Calculated properties

According to AM05, Ni3TeO6 in R3, No. 146 has a spin moment of Ni of 1.43 μB. Experimentally, Ni3TeO6 (R3) has an ordered moment of 2.03 μB (for Ni, neutron powder diffraction).
According to revPBE+D3, double perovskite Ba2NiWO6 has a spin moment of Ni of 1.57 μB. Measurements on it find an ordered moment of 2.3 μB (perovskite, for Ni, neutron diffraction).